compound	symmetry	case	functional	remark	result	experiment
cubic CdS	F-43m	(110) slab, film 16.8 angstroms in thickness	PBE+D3(BJ)	-	electron affinity 4.6 eV	CdS (P63mc): electron affinity 4.5 eV (n-type)
GaInSSe	R3m	nanosheet, layer count 2	PBE0@PBE	-	theoretical band gap 2.6 eV	-
Ga4AlP5	Imm2	(100) surface, 3.9 Å film	r2SCAN+D3(BJ)	-	surface energy 0.9 J/m²	-
MoW2S6	-	neutral W on the S site (W_S) (next to 3 W) in a sheet, 27-atom supercell, referenced to the pure elements	MACE-MPA-0 (machine-learned potential)	-	defect formation energy 5.1 eV	-
SnSrP	P4/nmm	neutral P vacancy (V_P), 24-atom supercell, referenced to the pure elements	PET-OMat-S (machine-learned potential)	-	defect formation energy 1.0 eV	-
GaInS3	R3c	(11-20) slab, film 12.7 angstroms in thickness	r2SCAN meta-GGA	doubtful: the cells may differ in a second way, such as a distortion that only some of them made, so their differences needn't come from the stated change	surface energy 0.1 J/m²	-
WO2	P63/mmc	nanosheet, 1-layer	rev-vdW-DF2	-	electron affinity 5.3 eV	-
ordered Cd0.5Hg0.5Br2	P-4m2	substitutional Al on the Cd site (Al_Cd), +2% (001) epitaxial strain, dopant fraction 1/4	PBE+D3(BJ)	-	lattice constant a 4.257 Å; lattice constant c 10.78 Å; mean distance from the doped site to its 4 nearest neighbours 2.353 Å; change in volume per atom -2.429 %	-
PtNi2	Immm	(001) surface, 7.7 Å film	DFT (PBEsol)	-	work function 4.7 eV	-
ordered Sn0.5Ge0.5O2	Cmmm	(100) slab, film 12.9 angstroms in thickness	DFT-LDA	-	electron affinity 7.6 eV	-
ordered Sn0.375Si0.625	Amm2	-	DFT (PBE)	-	theoretical gap between filled and empty levels 0.000 eV	-
W2MoVO10	Cm	-	HSE03	-	largest spin moment on one atom 1.221 μB	-
NaLiNb2O6	R3	W substituting for Nb (3-fold site), 1 in 8	DFT (PBEsol)	-	lattice constant a 5.269 Å; lattice constant c 14.77 Å; mean distance from the doped site to its 3 nearest neighbours 1.893 Å; change in volume per atom -0.432 %	-
MgInAl10	C2/m	-	DFT (PBE)	-	density of states within about 0.4 eV of the Fermi level 0.388 states/eV per atom; energy of mixing from InAl5 and MgAl5 in the C2/m structure -5.113 meV/atom	-
Ga3Sc2Y2N7	Imm2	-	DFT (PBE)	-	theoretical band gap 1.0 eV	-
IrLaSi3	I4mm	substitutional Al on the Si site (Al_Si) (5-fold site), Al doping level: 16.7%	AM05	-	density of states within about 0.4 eV of the Fermi level 0.317 states/eV per atom	-
zinc blende InSb	F-43m	-	PET-OMat-S (machine-learned potential)	-	shear modulus (Hill average) 16.38 GPa; Young's modulus (Hill average) 42.90 GPa; elastic constant C11 50.09 GPa; elastic constant C12 31.17 GPa; elastic constant C44 23.66 GPa; Poisson's ratio (Hill average) 0.309	shear modulus 22.1 GPa (isotropic average of measured elastic constants), Young's modulus 61.9 GPa (zincblende, isotropic polycrystal average), C11 67.2 GPa (single crystal, 298 K, adiabatic), C12 36.7 GPa (single crystal, 298 K, adiabatic), C44 30.2 GPa (cubic ZnS structure), Poisson's ratio 0.27 (sphalerite)
LiNaAg2O2	C2/c	Co substituting for Li, 1 in 4	PBE+rVV10L	doubtful: it includes the strain energy of another functional's geometry	substitution energy 3.1 eV	-
BiSbTe3	R3m	-	PET-OMAD-S+D3(BJ) (machine-learned potential)	-	energy of formation -0.2 eV per atom	-
GaIn2Sb3	I-4m2	-	r2SCAN meta-GGA	doubtful: it includes the strain energy of another functional's geometry	energy of formation -0.2 eV per atom	-
WHfO4	-	(010) slab, ~10 Å thick ({110} of the parent tetragonal lattice)	DFT (PBEsol)	-	density of states within about 0.2 eV of the Fermi level 0.661 states/eV per atom	-
AgCu2Al3	C2	(100) surface, 6.8 Å film	PET-OMat-S (machine-learned potential)	-	surface energy 0.6 J/m²	-
AlBa2As	-	(010) slab, around 8 Å in thickness, indices relative to the ordered structure's axes, outermost Al exchanged for In	DFT-LDA	-	density of states within about 0.2 eV of the Fermi level 0.951 states/eV per atom	-
wurtzite CdTe	P63mc	(11-20) slab, film 4.6 angstroms in thickness	HSE06@PBE	-	theoretical band gap 3.0 eV	CdTe (P63mc): band gap 1.47 eV (film, UV-Vis absorption)
gray As	R-3m	neutral interstitial He atom (He_i), calculated in a cell of 32 atoms	WC	-	density of states within about 0.4 eV of the Fermi level 0.143 states/eV per atom	-
MoO3-II	-	nanosheet, layer count 2	rev-vdW-DF2	-	electron affinity 7.0 eV	MoO3 (Pnma): electron affinity 6.4 eV
Al5W	P6322	(10-10) slab, film 12.8 angstroms in thickness	r2SCAN meta-GGA	-	work function 4.1 eV	-
ordered In0.5Al0.5N	P3m1	neutral N on the Al site (N_Al), 36-atom supercell, referenced to the pure elements	PBE+D3	doubtful: it includes the strain energy of another functional's geometry	defect formation energy 7.3 eV	-
Ge2BiSb3Te2Se6	Cm	-	PET-OMat-S (machine-learned potential)	doubtful: the cell and its end members may not have kept one structure	energy of mixing from Ge2BiSb3Te8 and Ge2BiSb3Se8 in the Cm structure 5.370 meV/atom	-
Bi2Sb2Se3Te3	-	neutral Te-on-Se antisite (next to 1 Bi and 2 Sb) in a sheet, 20-atom cell	DFT-LDA	doubtful	ionization potential 5.8 eV	-
Zn6S5Se	P3m1	-	DFT (PBEsol)	-	lattice constant a 3.816 Å; lattice constant c 18.74 Å	-
CoLuTeSe	P3m1	(11-20) slab, film 7.5 angstroms in thickness	revPBE	-	density of states within about 0.2 eV of the Fermi level 1.002 states/eV per atom	-